Calculated properties

When K2PtF6 (Pnnm) is calculated with r²SCAN+rVV10, the E_f is -2.41 eV per atom. Measurements on K2PtF6 (P-3m1) find a formation enthalpy of -2055 kJ/mol (at 298 K, by solution calorimetry).
We ran HSE06+D3 on tetragonal Pb2HfO6 (P42/mnm, tetragonal) and found that its E_f is -1.73 eV per atom.
We ran r²SCAN on orthorhombic Ba2PtAg (Amm2, orthorhombic) and found that its E_f is -0.56 eV per atom.
When tetragonal LaTiNb8 (P4/nmm, tetragonal) is calculated with PBE, the E_f is 0.04 eV per atom.
When orthorhombic KCl3 (Pbcn, orthorhombic) is calculated with r²SCAN+rVV10, the E_f is -1.26 eV per atom.
When monoclinic KLaGeSe4 (P21, monoclinic) is calculated with r²SCAN+rVV10, the E_f is -1.38 eV per atom.
When cubic ScZrOs2 (Fm-3m, cubic) is calculated with r²SCAN, the E_f is -0.55 eV per atom.
We ran r²SCAN on tetragonal Ba3In2O5Se (P4/mmm, tetragonal) and found that its E_f is -2.34 eV per atom.
When monoclinic ThP2 (P21/m, monoclinic) is calculated with r²SCAN+rVV10, the E_f is -1.26 eV per atom.
When cubic FeCo2Ni (Fm-3m, cubic) is calculated with r²SCAN, the E_f is -0.02 eV per atom.
When hexagonal SrPdAs (P63/mmc, hexagonal) is calculated with r²SCAN+rVV10, the E_f is -1.07 eV per atom.
We ran r²SCAN on Ca3YNi6 (P2/m) and found that its E_f is -0.17 eV per atom.
When trigonal ordered Na0.5Li0.5I0.5Br0.5 (P3m1, trigonal) is calculated with HSE06, the E_f is -1.52 eV per atom.
We ran r²SCAN on tetragonal RaPd2P2 (P4/mmm, tetragonal) and found that its E_f is -0.84 eV per atom.
When LaB2N3 (P6/mmm) is calculated with HSE06+D3, the E_f is -1.05 eV per atom.
When orthorhombic SiC (Pnnm, orthorhombic) is calculated with r²SCAN, the E_f is -0.26 eV per atom. Experiment gives SiC (phase not stated) a formation enthalpy of -65.3 kJ/mol (298 K, marked uncertain).
We ran r²SCAN on Nb3P4S3 (Im-3m) and found that its E_f is -0.70 eV per atom.
We ran PBE on Rh3Ir (Pnnm) and found that its E_f is 0.00 eV per atom.
We ran r²SCAN on hexagonal AcRhSb (P-6m2, hexagonal) (NM calculation) and found that its E_f is -1.04 eV per atom.
When hexagonal Hf5Ge3Si (P63/mcm, hexagonal) is calculated with r²SCAN, the E_f is -0.75 eV per atom.
When tetragonal ReSi2 (I4/mmm, tetragonal) is calculated with r²SCAN, the E_f is -0.14 eV per atom. Measurements on it find a formation enthalpy of -90.4 kJ/mol (tetragonal, 298 K, uncertainty 31.4 kJ/mol).
We ran r²SCAN on cubic BaPaIr2 (Fm-3m, cubic) and found that its E_f is -0.11 eV per atom.
When Co2HfGa (Fm-3m) is calculated with r²SCAN, the E_f is -0.46 eV per atom.
We ran r²SCAN+rVV10 on rhombohedral CaBiO2Cl (R-3m, rhombohedral) and found that its E_f is -2.10 eV per atom.